With r2SCAN, we obtain for ScInN2 [R-3m] (at 4 GPa) a volume of 12 Å³/atom. With PBEsol, we obtain for L10 PtZn [P4/mmm] (-2.4% biaxial strain in the (001) plane) (remark: doubtful) a strain energy Es of 10.03 meV per atom. Calculations on SbMnO3 [I4mm] with rev-vdW-DF2 yield an E_form of -1.5 eV atom⁻¹. With r2SCAN, we obtain for LuScTa2O8 [P2] a conduction-band effective mass of 1.74 m₀. Calculations on NaCl-type barium sulphide (at 2 GPa) with HSE06 yield a calculated Eg of 3.1 eV. As measured, BaS (Fm-3m) at ambient pressure has a band gap of 3.78 eV. Calculations on Rb3Sr [Pm-3m] with SCAN yield an E_form of 0.1 eV atom⁻¹. With mBJ, we obtain for α-tin monoselenide [Pnma] (remark: doubtful: the k-points may have missed a band edge, or a crossing of bands) a calculated Eg of 0.9 eV. Experiment gives it a band gap of 0.8 eV (orthorhombic layered (GeS type), single crystal, 300 K, optical reflectance). With PBEsol, we obtain for Zn2SSe [P3m1] a theoretical density of 4.835 g/cm³, a mean nearest-neighbour distance of 2.350 Å, a unit-cell edge length a of 3.878 Å, a length of lattice vector c of 6.375 Å and a ⟨d⟩ from the Zn site to its 4 NNs of 2.381 Å.